CaPdGa6 (space group P4/mmm); HSE06; N(E) within ~0.2 eV of E_F 0.252 states/eV per atom; modulus of rigidity (Hill average) 31.06 GPa; E_Hill 81.28 GPa; elastic stiffness coefficient c11 117.3 GPa; elastic stiffness coefficient c12 31.35 GPa; elastic stiffness coefficient c13 54.51 GPa
chalcopyrite-type ZnGeP₂, (001) biaxial strain, ε = +2.4%; MACE-MPA-0 (machine-learned potential); E_strained − E_unstrained 6.458 meV atom⁻¹; average in-plane stress (tensile positive) 2.071 GPa
LaLiSTe (space group R-3m), +0.75% biaxial strain in the (10-10) plane; HSE12s; calculated VBM–CBM gap 2.8 eV
CdIn₂GeO₆ (space group R3̄, no. 148); PBEsol; bulk modulus B 143 GPa
geikielite (MgTiO3) (space group R-3), -3.6% uniaxial strain along [1-100], other dimensions held; r²SCAN (remark: without LO-TO splitting); top zone-centre optical mode 749 1/cm [observed: unstrained MgTiO3 (R-3): highest zone-centre phonon 714 cm⁻¹ (powder, 293 K, Raman spectroscopy)]
Hf₄N (space group Pm3̄m, no. 221), [001] axis strained uniaxially by -2.25%; PBEsol+SOC; N(E) within ~0.2 eV of E_F 0.868 states/eV per atom; E_strained − E_unstrained 5.567 meV atom⁻¹; uniaxial tensile stress (negative in compression) -4.606 GPa
Cd₃Hg₃S₄Se₂ (space group P3m1, no. 156); HSE06; ΔH_f -0.5 eV/atom
Hg₃Sn₂Se₂Te₃ (space group R3m, no. 160); WC; ΔH_f -0.3 eV/atom
tetragonal SrHfO3 (space group I4/mcm), +1.5% biaxial strain in the (100) plane; PBEsol; cell volume per atom 14 Å³/atom
SiS (space group Cmc21), +3% biaxial strain in the (010) plane; PBEsol+D3(BJ) (remark: doubtful: the cell's symmetry or starting geometry may have kept it from a lower structure); N(E) within ~0.2 eV of E_F 0.063 states/eV per atom; E_strained − E_unstrained 14.31 meV atom⁻¹; average in-plane stress (tensile positive) 3.169 GPa
Sn₂Si₂Ge (space group Cm, no. 8); r²SCAN; ΔH_f 0.1 eV/atom
CdSc₂O (space group R3m, no. 160); mBEEF; N(E) within ~0.2 eV of E_F 0.641 states/eV per atom; mean Fermi speed 2.866 10⁵ m/s
Rb₂BiSbO₄ (space group C2, no. 5), [100] axis strained uniaxially by +3%; r²SCAN; total (electronic + ionic) dielectric constant 11
Sr₂Ru₄Ge₂AsP (space group Amm2, no. 38), (100) biaxial strain, ε = -2%; MACE-MPA-0 (machine-learned potential); lowest optical-branch frequency at the BZ center (negative for an imaginary mode) 89.08 1/cm
BiSbSTe₂ (space group Cm, no. 8); r²SCAN+D3(BJ); a-axis lattice constant 20.28 Å; b-axis lattice constant 4.201 Å; length of lattice vector c 7.300 Å; theoretical density 6.651 g/cm³; ⟨d_NN⟩ 2.892 Å; lattice angle β of the conventional cell 97.03 degrees
Zn2Sn2As3Sb (space group C2), -1.6% biaxial strain in the (001) plane; PBEsol; cell volume per atom 26 Å³/atom